* TiO2 [No. 152]: PBE atomic volume 20.2 Å³/atom [observed: TiO2 (P42/mnm): volume = 10.41 Å³/atom (diffraction)]
* Nb2Se5 [No. 25]: MACE-MPA-0 (machine-learned potential) atomic volume 27.0 Å³/atom
* Mg2CdSn2S5 [No. 139]: PBE atomic volume 21.6 Å³/atom
* CoRu3Si4 [No. 6], +0.75% strain applied along the [100] axis: CHGNet 0.3.0 (machine-learned potential) atomic volume 13.1 Å³/atom